DFT results

[r2SCAN+rVV10] FeCdBr₄ (#12), atomically thin sheet, layer number N = 1: work function = 5.38 eV
[PBEsol] (110) Co₃Mn surface (#123), 3.9-Å-thick slab: magnetic moment = 2.19 μB/atom
[PBEsol] ScLuGe₂O₇ (#5): density = 5.596 g/cm³, mean distance to the nearest neighbour = 1.825 Å, lattice constant a = 6.700 Å, lattice constant b = 8.804 Å, lattice constant c = 4.907 Å, β of the conventional cell = 101.9 °
[r2SCAN] CuAgRhCo (#1) (remark: doubtful: it includes the strain energy of another functional's geometry): formation energy = 0.21 eV/atom
[mBJ] SnHfGeSiO₈ (#5): electron effective mass = 0.45 m_e
[LDA] Pb6Se2STe3 (Cm) (remark: doubtful: it includes the strain energy of another functional's geometry): formation energy = -0.42 eV/atom
[PBEsol] (001) SnOS surface (#198), 8.6-Å-thick slab: mean distance to the nearest neighbour = 2.140 Å, distance between the film's outermost nuclei = 8.703 Å, shortest distance between two atoms = 1.953 Å
[PBEsol] (112̄0) Sn₂Mg₂As₃ surface (#160), 6.1-Å-thick slab: work function = 4.22 eV
[SevenNet-l3i5+D3(BJ) (machine-learned potential)] W3MoS6Se2 (Cm): lowest optical phonon at the zone centre (negative if imaginary) = 55.97 cm⁻¹
[HSE06@PBE] (001) magnesium metagermanate surface (#12), 18.7-Å-thick slab: computed smallest direct gap = 4.423 eV [experiment: bulk MgGeO3 (Pbca): optical gap = 5.68 eV (polycrystal, 295 K, diffuse reflectance)]
[rSCAN] Si₃GeC₂O₄ (#5) (remark: doubtful: it includes the strain energy of another functional's geometry): formation energy = -1.44 eV/atom
[r2SCAN+D3(BJ)] BiSb₃Se₄Te₂ (#6), atomically thin sheet, 2 monolayers: cleavage energy = 0.33 J/m2